Crystal & Symmetry & Case & Method & Remark & Result & measured \\
\hline
Ti3MoAl8 & Amm2 & neutral C interstitial, 36-atom cell, from the pure elements & LDA & doubtful: it includes the strain energy of another functional's geometry & E$_f$ -0.01 eV & - \\
CoSn$_2$ & I4/mcm, #140 & - & GGA-PBEsol & - & atomic volume 17.7 A^3/atom & volume = 18.42 Å³/atom (diffraction) \\